SrCoO6Br [P312], on the lattice of SrCoO6I | DFT (PBEsol) | calculated band gap 0.52 eV
Mg3ZnSe3Te [Pm] | GW (G0W0 from HSE06) | calculated band gap 3.59 eV
W2Mo4RuRh [Pmmm] | vdW-DF2 | calculated band gap 0.00 eV
M'-yttrium tantalate [P2/c, no. 13], -1% biaxial strain in the (010) plane | r2SCAN meta-GGA | calculated band gap 4.59 eV [observed: YTaO4 (P2/c): optical gap 5.1 eV (at an unstated temperature, from absorption and luminescence, on a powder)]
monoclinic Hg4Be2TeSe5 [Cm, no. 8], -3% biaxial strain in the (001) plane | HSE06 hybrid DFT | calculated band gap 0.99 eV
orthorhombic CdSrBaAs2 [Cmc21, no. 36], -3% biaxial strain in the (001) plane | HSE06 hybrid DFT | calculated band gap 1.17 eV
Ta2ZnC [R-3m] | TM | calculated band gap 0.00 eV
Sn2TiS3Se3 [P3m1], at 2 GPa | sX-LDA | calculated band gap 0.64 eV
orthorhombic Te3SeO8 [Ama2, no. 40] | r2SCAN+D3(BJ) | calculated band gap 3.74 eV
trigonal Mg5SrSb4 [P-3m1, no. 164] | r2SCAN meta-GGA | calculated band gap 0.78 eV
rhombohedral Bi2Au3K2Cs [R-3m, no. 166], on the lattice of CsRb2Au3Bi2 | optPBE-vdW | calculated band gap 1.05 eV
cubic barium zirconate, +1% uniaxial strain along [001] | GW (G0W0 from HSE06) | calculated band gap 5.13 eV [observed: unstrained BaZrO3 (perovskite, Pm-3m): band gap 5.0 eV (powder, optical spectroscopy)]
trigonal AlK2F6 [P-3m1, no. 164] | HSE06 hybrid DFT | calculated band gap 0.00 eV
orthorhombic strontium indate [Cmcm, no. 63] | r2SCAN meta-GGA | calculated band gap 2.16 eV [observed: SrIn2O4 (tunnel structure, Pnma): band gap 3.6 eV]
trigonal Fe2CaBa3O9 [P-3m1, no. 164] | DFT-LDA | calculated band gap 0.61 eV
Pt2AuIn [P4/mmm] | SCAN+rVV10 | calculated band gap 0.00 eV